VHf2C3 in P21/m; LDA (VWN); average DOS within approximately ±0.4 eV of the Fermi level: 0.342 states/eV per atom
MoW3GeSi7 in Amm2; r2SCAN meta-GGA; average DOS within approximately ±0.4 eV of the Fermi level: 0.109 states/eV per atom
WMoS2Se2 in P3m1; HSE06@PBE; calculated lowest direct bandgap: 2.116 eV; vs measured: WMoS2Se2 (alloy, P63/mmc): optical gap 1.74 eV (nanostructure, UV-Vis absorbance)
AlSc2N3 in C2/m, -1.5% uniaxial strain along [100]; GGA-PBEsol; longest N–X distance (X = first-shell neighbor): 2.255 Å; ⟨ε_⊥⟩: 0.293 %